Simulation summary

DFT (r2SCAN) gives the (11-20) facet of wurtzite Si$_{0.5}$Ge$_{0.5}$ (P6$_3$mc, hexagonal) (11.9-Å-thick slab passivated with hydrogen) a calculated smallest direct gap of 1.846 eV.

r2SCAN+rVV10 gives a 2D slab of brucite-type CdH$_2$O$_2$ (layer count 2) a calculated smallest direct gap of 2.563 eV.

HSE06@PBE predicts that Zn2PI (P3m1) has a calculated smallest direct gap of 1.771 eV.

Experimentally, bulk TiO2 (rutile, P42/mnm) has a smallest direct gap of 3.2 eV. DFT (PBEsol) predicts that the (100) facet of rutile titania (P4$_2$/mnm, tetragonal) (film 9.2 angstroms in thickness) has a calculated smallest direct gap of 2.468 eV.

Experiment gives Cd0.5Zn0.5S0.5Se0.5 (wurtzite, P63mc) a band gap of 2.43 eV (film, 300 K, optical transmission). PW91 predicts that CdZnSSe (R3m, rhombohedral) has a calculated smallest direct gap of 1.198 eV.

In the lab, bulk KCl (Fm-3m) shows a band gap of 8.7 eV (single crystal, direct). WC predicts that the (001) facet of sylvite (potassium chloride) (film 12.5 angstroms in thickness) has a calculated smallest direct gap of 5.159 eV.

In experiments on bulk GaSe (P63/mmc), the smallest direct gap is 1.97 eV (powder, diffuse reflectance). HSE06@PBE gives a 2D slab of β-gallium(II) selenide (P6$_3$/mmc, hexagonal) (layer count 4) a calculated smallest direct gap of 1.845 eV.

PBE0@PBE predicts that a (11-20) slab of KO$_3$Br (~12 Å thick) has a calculated smallest direct gap of 6.299 eV.

PBE0@PBE predicts that the (11-20) surface of AlGaN2 (P3m1) (4.7 Å film) has a calculated smallest direct gap of 3.573 eV.

Measurements on bulk Ga2O3 (β, C2/m) find a smallest direct gap of 4.9 eV (ARPES). DFT (PBEsol) gives the (110) facet of β-gallium(III) oxide (film 12.0 angstroms in thickness) (remark: doubtful: the cells may differ in a second way, such as a distortion that only some of them made, so their differences needn't come from the stated change) a calculated smallest direct gap of 1.804 eV.

Experiment gives GeSe (Pnma) a smallest direct gap of 1.52 eV (nanostructure, 4 layers, diffuse reflectance). PBE+rVV10L gives a 2D slab of orthorhombic germanium monoselenide (layer count 2) a calculated smallest direct gap of 0.954 eV.

HSE06@PBE predicts that a sheet of Si3H (with Cl for the outermost H) has a calculated smallest direct gap of 1.951 eV.

PBE0@PBE predicts that the (11-20) surface of Al3PAs2 (P3m1) (4.0 Å film) has a calculated smallest direct gap of 3.641 eV.

HSE03 gives the (110) facet of TiSnS$_4$ (Imma, orthorhombic) (film 10.0 angstroms in thickness) a calculated smallest direct gap of 1.488 eV.

HSE03 predicts that the (11-20) facet of ScInO$_3$ (R3c, rhombohedral) (film 8.1 angstroms in thickness) has a calculated smallest direct gap of 3.230 eV.

Experimentally, GaP (P63mc) has a band gap of 2.19 eV (nanostructure, film, 10 K, photoluminescence excitation). DFT (PBEsol) predicts that wurtzite GaP (P63mc) has a calculated smallest direct gap of 1.269 eV.